Q: What does TPSS give for B$_{8}$CrMo (C2/m, #12)?
A: The electronic density of states near the Fermi level (within about 0.2 eV) is 0.107 states/eV per atom.

Task: estimate the LDA result for AlSn (P-6m2) (-4.5% uniaxial strain along [0001]).
Answer: electronic density of states near the Fermi level (within about 0.2 eV) 0.371 states/eV per atom and uniaxial stress (+ tensile, − compressive) -5.850 GPa

Task: estimate the GGA-PBEsol result for Nb$_{3}$Si$_{2}$V$_{3}$ (R32, #155) (keeping the Ta$_{3}$Nb$_{3}$Si$_{2}$ lattice).
Answer: electronic density of states near the Fermi level (within about 0.2 eV) 1.520 states/eV per atom

Q: What does LDA (VWN) give for cubic double perovskite CrO$_{6}$ReSr$_{2}$ (remark: doubtful)?
A: The electronic density of states near the Fermi level (within about 0.2 eV) is 0.241 states/eV per atom, the spin polarisation near the Fermi level is -97.71 % and the largest atomic spin magnetic moment is 1.983 Bohr magnetons.

Task: estimate the GGA-PBE result for GeSn (Fmmm, #69).
Answer: electronic density of states near the Fermi level (within about 0.2 eV) 0.401 states/eV per atom and mean Fermi speed 8.829 10⁵ m/s

Q: What does GGA-PBE give for HfN$_{3}$TiZr (I4mm, #107) ((100)-plane biaxial strain: +2.25%, cell clamped out of plane)?
A: The electronic density of states near the Fermi level (within about 0.2 eV) is 0.360 states/eV per atom.

Q: What does GGA-PBE give for As$_{2}$GaPSb$_{2}$ (Imm2, #44)?
A: The electronic density of states near the Fermi level (within about 0.2 eV) is 0.264 states/eV per atom.

Q: What does GGA-PBEsol give for IrMoSi (F-43m, #216) (keeping the MoCoSi lattice)?
A: The electronic density of states near the Fermi level (within about 0.2 eV) is 0.592 states/eV per atom and the mean Fermi speed is 4.757 10⁵ m/s.

Task: estimate the GGA-PBE result for CrO$_{6}$W (P4/mmm, #123) (keeping the WMoO$_{6}$ lattice).
Answer: electronic density of states near the Fermi level (within about 0.2 eV) 0.441 states/eV per atom and largest atomic spin magnetic moment 0.433 Bohr magnetons

Task: estimate the GGA-PBEsol result for AuCu3-type LuPt$_{3}$ (keeping the NdPt$_{3}$ lattice).
Answer: electronic density of states near the Fermi level (within about 0.2 eV) 0.740 states/eV per atom and mean Fermi speed 3.797 10⁵ m/s

Task: estimate the r²SCAN result for B2 AlNi.
Answer: electronic density of states near the Fermi level (within about 0.2 eV) 0.402 states/eV per atom and mean Fermi speed 7.508 10⁵ m/s

Q: What does GGA-PBE give for ZrHf2NbSi4 (Pmmm)?
A: The electronic density of states near the Fermi level (within about 0.2 eV) is 0.511 states/eV per atom.

Task: estimate the SCAN result for simple cubic Si.
Answer: electronic density of states near the Fermi level (within about 0.2 eV) 0.403 states/eV per atom and mean Fermi speed 13.66 10⁵ m/s

Task: estimate the LAK result for Ge$_{2}$NiPt (Pmc2$_{1}$, #26) (-1.6% (001) biaxial strain).
Answer: electronic density of states near the Fermi level (within about 0.2 eV) 0.257 states/eV per atom

Task: estimate the BLYP result for HfTi (Pmm2, #25).
Answer: electronic density of states near the Fermi level (within about 0.2 eV) 0.975 states/eV per atom

Q: What does GGA-PBEsol give for Zr2Ti3N5 (R-3m) (at 1.5 GPa)?
A: The electronic density of states near the Fermi level (within about 0.2 eV) is 0.388 states/eV per atom.

Task: estimate the GGA-PBE result for GaSbTe3 (Immm).
Answer: electronic density of states near the Fermi level (within about 0.2 eV) 0.384 states/eV per atom

Q: What does SCAN give for HfSi$_{6}$TaTi (P2, #3)?
A: The electronic density of states near the Fermi level (within about 0.2 eV) is 0.264 states/eV per atom.

Task: estimate the GGA-PBE result for HfO$_{2}$S$_{2}$Sn (Cmmm, #65) (at 16 gigapascals).
Answer: electronic density of states near the Fermi level (within about 0.2 eV) 0.126 states/eV per atom

Task: estimate the GGA-PBEsol result for Cd$_{3}$PSb (Cmme, #67) (keeping the Cd$_{3}$PAs lattice) (remark: doubtful).
Answer: electronic density of states near the Fermi level (within about 0.2 eV) 0.208 states/eV per atom

Q: What does r²SCAN give for ZnGeSb2 (R3m)?
A: The electronic density of states near the Fermi level (within about 0.2 eV) is 0.198 states/eV per atom and the mean Fermi speed is 5.003 10⁵ m/s.

Q: What does r²SCAN give for Al$_{3}$Co$_{2}$Sm (P6/mmm, #191) (+1% (0001) biaxial strain) (remark: doubtful)?
A: The electronic density of states near the Fermi level (within about 0.2 eV) is 1.037 states/eV per atom and the spin polarisation near the Fermi level is 21.54 %.

Task: estimate the r²SCAN result for HfZr2Nb2N5 (R3m) (-0.5% uniaxial strain along [0001]).
Answer: electronic density of states near the Fermi level (within about 0.2 eV) 0.341 states/eV per atom, ΔE vs. the undeformed cell 0.283 meV per atom and uniaxial stress (+ tensile, − compressive) -1.434 GPa

Task: estimate the GGA-PBEsol result for CdCuGa (Pmmm, #47).
Answer: electronic density of states near the Fermi level (within about 0.2 eV) 0.312 states/eV per atom and mean Fermi speed 10.47 10⁵ m/s

Task: estimate the r²SCAN result for AlSb (P4/mmm, #123) (keeping the GaSb lattice).
Answer: electronic density of states near the Fermi level (within about 0.2 eV) 0.461 states/eV per atom

Q: What does PBE+SOC give for D022 Al$_{3}$Ta (at 16 gigapascals)?
A: The electronic density of states near the Fermi level (within about 0.2 eV) is 0.123 states/eV per atom.

Task: estimate the GFN1-xTB (tight binding) result for CGeSi$_{3}$ (R3m, #160) (+3.6% (0001) biaxial strain).
Answer: electronic density of states near the Fermi level (within about 0.2 eV) 0.079 states/eV per atom, ΔE vs. the undeformed cell 25.14 meV per atom and half-trace of the in-plane stress tensor (compression negative) 6.168 GPa

Task: estimate the GGA-PBEsol result for Ge$_{4}$NbSc (I422, #97).
Answer: electronic density of states near the Fermi level (within about 0.2 eV) 0.392 states/eV per atom

Q: What does LDA give for ZnFeO2 (P4/mmm)?
A: The electronic density of states near the Fermi level (within about 0.2 eV) is 0.485 states/eV per atom, the mean Fermi speed is 3.786 10⁵ m/s, the spin polarisation near the Fermi level is -58.55 % and the largest atomic spin magnetic moment is 2.408 Bohr magnetons.

Q: What does LDA give for isoferroplatinum (FePt$_{3}$) (remark: not the ground state)?
A: The electronic density of states near the Fermi level (within about 0.2 eV) is 1.257 states/eV per atom, the mean Fermi speed is 3.063 10⁵ m/s, the spin polarisation near the Fermi level is -39.00 % and the largest atomic spin magnetic moment is 2.983 Bohr magnetons.
In the lab, it shows an ordered moment of 3.3 μB (for Fe, in the phase with alternating ferromagnetic (110) sheets, on a bulk sample).

Q: What does SCAN give for FeInO$_{3}$ (P6$_{3}$/mmc, #194) (-3% (0001) biaxial strain)?
A: The electronic density of states near the Fermi level (within about 0.2 eV) is 0.242 states/eV per atom, the spin polarisation near the Fermi level is 44.12 % and the largest atomic spin magnetic moment is 4.048 Bohr magnetons.

Task: estimate the revPBE result for HfMo$_{2}$N$_{4}$W (P2/m, #10) (at 6 gigapascals).
Answer: electronic density of states near the Fermi level (within about 0.2 eV) 0.448 states/eV per atom